With RPBE, we obtain for NiP in Pbca (compare: mixture) a volume V from the Hammer–Hansen–Nørskov functional (RPBE) of 13.08 Å³ per atom and a ΔE$_f$ (RPBE) of -0.400 eV per atom. Experiment gives it a volume of 12.72 Å³/atom (diffraction).
With RPBE, we obtain for Cr$_2$SnF$_8$ in P$\bar{1}$, No. 2 (compare: mixture) a volume V from the Hammer–Hansen–Nørskov functional (RPBE) of 16.60 Å³ per atom, a ΔE$_f$ (RPBE) of -2.482 eV per atom and a largest atomic magnetic moment calculated with the RPBE functional of 2.38 Bohr magnetons.
With RPBE, we obtain for Ir$_2$PtGe$_7$ in I4/mmm, No. 139 (compare: mixture) a volume V from the Hammer–Hansen–Nørskov functional (RPBE) of 17.83 Å³ per atom and a ΔE$_f$ (RPBE) of -0.198 eV per atom.
Calculations on Ba5BeTa24O66 in P1 (compare: mixture) with RPBE yield a volume V from the Hammer–Hansen–Nørskov functional (RPBE) of 13.98 Å³ per atom and a ΔE$_f$ (RPBE) of -2.721 eV per atom.
Calculations on CuAl$_{31}$As$_{31}$I in R3m, No. 160 (compare: mixture) with RPBE yield a volume V from the Hammer–Hansen–Nørskov functional (RPBE) of 24.23 Å³ per atom and a ΔE$_f$ (RPBE) of -0.430 eV per atom.
With RPBE, we obtain for TbLuBr$_3$ in C2/m, No. 12 (compare: mixture) (remark: 4f levels left out) a volume V from the Hammer–Hansen–Nørskov functional (RPBE) of 38.89 Å³ per atom and a ΔE$_f$ (RPBE) of -1.429 eV per atom.
With RPBE, we obtain for Be$_3$ScN$_3$ in P6$_3$/mmc, No. 194 (compare: mixture) a volume V from the Hammer–Hansen–Nørskov functional (RPBE) of 8.38 Å³ per atom and a ΔE$_f$ (RPBE) of -1.072 eV per atom.
With RPBE, we obtain for NaCe$_2$Y$_5$Th$_2$N$_{10}$ in P3m1, No. 156 (compare: mixture) a volume V from the Hammer–Hansen–Nørskov functional (RPBE) of 16.17 Å³ per atom, a ΔE$_f$ (RPBE) of -1.319 eV per atom and a largest atomic magnetic moment calculated with the RPBE functional of 0.20 Bohr magnetons.
With RPBE, we obtain for LaCeO$_2$ in P$\bar{6}$m2, No. 187 (compare: mixture) a volume V from the Hammer–Hansen–Nørskov functional (RPBE) of 20.17 Å³ per atom, a ΔE$_f$ (RPBE) of -2.580 eV per atom and a largest atomic magnetic moment calculated with the RPBE functional of 0.98 Bohr magnetons.
Calculations on CuNbSe$_2$ in Pnnm, No. 58 (compare: mixture) with RPBE yield a volume V from the Hammer–Hansen–Nørskov functional (RPBE) of 19.60 Å³ per atom and a ΔE$_f$ (RPBE) of -0.530 eV per atom.
With RPBE, we obtain for Y$_4$Te$_4$I in I4/m, No. 87 (compare: mixture) a volume V from the Hammer–Hansen–Nørskov functional (RPBE) of 33.06 Å³ per atom and a ΔE$_f$ (RPBE) of -1.314 eV per atom.
Calculations on Ba$_2$As in P$\bar{3}$m1, No. 164 (compare: mixture) with RPBE yield a volume V from the Hammer–Hansen–Nørskov functional (RPBE) of 56.04 Å³ per atom and a ΔE$_f$ (RPBE) of -0.896 eV per atom. In experiments on Ba2As (I4/mmm), the volume is 38.07 Å³/atom (diffraction).
With RPBE, we obtain for NiThN$_2$ in I4/mcm, No. 140 (compare: mixture) a volume V from the Hammer–Hansen–Nørskov functional (RPBE) of 13.22 Å³ per atom and a ΔE$_f$ (RPBE) of -0.719 eV per atom.
With RPBE, we obtain for Sc$_2$CuSi in Amm2, No. 38 (compare: mixture) a volume V from the Hammer–Hansen–Nørskov functional (RPBE) of 18.94 Å³ per atom and a ΔE$_f$ (RPBE) of -0.537 eV per atom.
Calculations on Ag8Ru8O27 in C222 (compare: elements) with RPBE yield a volume V from the Hammer–Hansen–Nørskov functional (RPBE) of 12.63 Å³ per atom, a ΔE$_f$ (RPBE) of -0.467 eV per atom and a largest atomic magnetic moment calculated with the RPBE functional of 0.00 Bohr magnetons.